Computed values

When tetragonal CrB is calculated with DFT-r2SCAN, the formation energy is -0.42 eV atom⁻¹. Experimentally, CrB (orthorhombic, Cmcm) has a formation enthalpy of -75.4 kJ/mol, or -0.391 eV/atom.
We ran r2SCAN+rVV10 on ZnGaTe₂I in No. 8 and found that its net magnetization is 0.00 μ_B/atom.
When Ga₃S₇ in No. 2 is calculated with r2SCAN+rVV10, the net magnetization is 0.00 μ_B/atom.
We ran DFT-r2SCAN on MgSi in No. 11 and found that its volume is 18.9 A^3/atom.
When the (112) surface of MnCo in Imma is calculated with DFT-r2SCAN, the work function Φ is 4.31 eV.
When Zr₂PtIn₂ in No. 141 is calculated with DFT-r2SCAN, the formation energy is -0.66 eV atom⁻¹.
When hexagonal Bi₂Ge₂Te₅ is calculated with vdW-DF3-opt2, the formation energy is -0.14 eV atom⁻¹. When it is measured, the formation enthalpy is -210 kJ/mol (powder, 298 K, EMF of concentration cells).
We ran r2SCAN+U on MnAlO3 in P-1 and found that its density ρ is 4.58 g/cm^3 and its energy relative to the most stable decomposition products is 45 meV/atom.
We ran r2SCAN+U on Ca₃Co₃Fe₂O₁₂ in No. 230 and found that its volume is 11.7 A^3/atom.
When Mg₂ZnO₃ in No. 36 is calculated with derived from G0W0 from HSE06, the one-shot GW bandgap correction ΔEg on top of HSE06 is 1.47 eV.
When Sc₂S₃ in No. 166 (spin-paired calculation) is calculated with r2SCAN+rVV10, the volume is 21.3 A^3/atom.
When Zr₃C in No. 164 is calculated with DFT-r2SCAN, the largest atom-resolved magnetic moment is 0.09 μB, the saturation magnetisation μ_0M_s is 0.00 T and the absolute DOS spin polarization at EF is 0.00 %.